{"compound": "Ba2TaNbO6 (barium tantalum niobium oxide)", "space_group": "Fm-3m", "method": "r²SCAN", "bulk modulus B [GPa]": 182}
{"compound": "BaSr12Ca3 intermetallic", "space_group": "P4/mmm", "method": "r²SCAN", "bulk modulus B [GPa]": 12.1}
{"compound": "Zr4CuGa", "space_group": "P4/mcc", "method": "r²SCAN", "bulk modulus B [GPa]": 109}
{"compound": "Ba8PtN2 (barium platinum nitride)", "space_group": "C2/m", "method": "r2SCAN+rVV10", "bulk modulus B [GPa]": 7.4}
{"compound": "BaAgAuGeSe4", "space_group": "C2", "method": "r2SCAN+rVV10", "bulk modulus B [GPa]": 32.9}
{"compound": "BiTe2 (bismuth telluride)", "space_group": "C2/m", "method": "r2SCAN+rVV10", "bulk modulus B [GPa]": 21.0}
{"compound": "LiRuO2 (lithium ruthenium oxide)", "space_group": "Pnnm", "method": "r²SCAN", "bulk modulus B [GPa]": 213}
{"compound": "Hg2P3Br", "space_group": "Pbcn", "method": "r²SCAN", "bulk modulus B [GPa]": 49.5}
{"compound": "C5H6O4Zn", "space_group": "P2/c", "method": "r2SCAN+rVV10", "bulk modulus B [GPa]": 17.7}
{"compound": "Ta3VRu intermetallic", "space_group": "C2/m", "method": "r²SCAN", "bulk modulus B [GPa]": 223}
{"compound": "Sr2WO5 (strontium tungsten oxide)", "space_group": "C2/c", "method": "r²SCAN", "bulk modulus B [GPa]": 92.4}
{"compound": "TiNbO4", "space_group": "Cmmm", "method": "r2SCAN+U", "bulk modulus B [GPa]": 208}
{"compound": "gallium phosphate (GaPO4)", "space_group": "R-3", "method": "r²SCAN", "bulk modulus B [GPa]": 26.9}
{"compound": "Ti4CN", "space_group": "P2/m", "method": "r²SCAN", "bulk modulus B [GPa]": 163}
{"compound": "Ba2IrO4 (barium iridium oxide)", "space_group": "I4/mmm", "method": "r²SCAN", "bulk modulus B [GPa]": 124}
{"compound": "gold(I) sulfide (Au2S)", "space_group": "Pn-3m", "method": "r²SCAN", "bulk modulus B [GPa]": 78.2, "lab value": "bulk modulus 18.6 GPa (cubic cuprite-type, powder, 300 K, diamond-anvil cell synchrotron XRD)"}
{"compound": "MgIn2(BO3)2", "space_group": "P-1", "method": "r²SCAN", "bulk modulus B [GPa]": 77.6}
{"compound": "Ba5Bi5O13", "space_group": "C2", "method": "r²SCAN", "bulk modulus B [GPa]": 47.9}
{"compound": "Zr6C2N", "space_group": "P-31m", "method": "r²SCAN", "bulk modulus B [GPa]": 131}
{"compound": "CuCo4GaS8", "space_group": "F-43m", "method": "r²SCAN", "bulk modulus B [GPa]": 120}
{"compound": "La3AsPO", "space_group": "P21/m", "method": "r2SCAN+rVV10", "bulk modulus B [GPa]": 61.1}
{"compound": "AgMgIrF6 (silver magnesium iridium fluoride)", "space_group": "P-31c", "method": "r²SCAN", "bulk modulus B [GPa]": 51.0}
{"compound": "Y2Al3", "space_group": "Fdd2", "method": "r²SCAN", "bulk modulus B [GPa]": 73.8}
{"compound": "LaPd3Rh4O12", "space_group": "Im-3", "method": "r²SCAN", "bulk modulus B [GPa]": 237}
{"compound": "AlVMoO7 (aluminum vanadium molybdenum oxide)", "space_group": "Pnma", "method": "r²SCAN", "bulk modulus B [GPa]": 84.4}
{"compound": "Zr(IO3)4", "space_group": "P4/n", "method": "r2SCAN+rVV10", "bulk modulus B [GPa]": 51.8}
{"compound": "SrSF", "space_group": "C2/m", "method": "r²SCAN", "bulk modulus B [GPa]": 49.2}
{"compound": "Al5Sb3Se3", "space_group": "Pmm2", "method": "r2SCAN+rVV10", "bulk modulus B [GPa]": 39.7}
{"compound": "Tl2CeSb2S6", "space_group": "C2/m", "method": "r2SCAN+rVV10", "bulk modulus B [GPa]": 35.4}
{"compound": "SrPd2S3", "space_group": "P41212", "method": "r²SCAN", "bulk modulus B [GPa]": 48.9}
{"compound": "Bi4Ti3O12", "space_group": "I4/mmm", "method": "r²SCAN", "bulk modulus B [GPa]": 140}
{"compound": "Ti6Bi2N (titanium bismuth nitride)", "space_group": "P-3m1", "method": "r²SCAN", "bulk modulus B [GPa]": 111}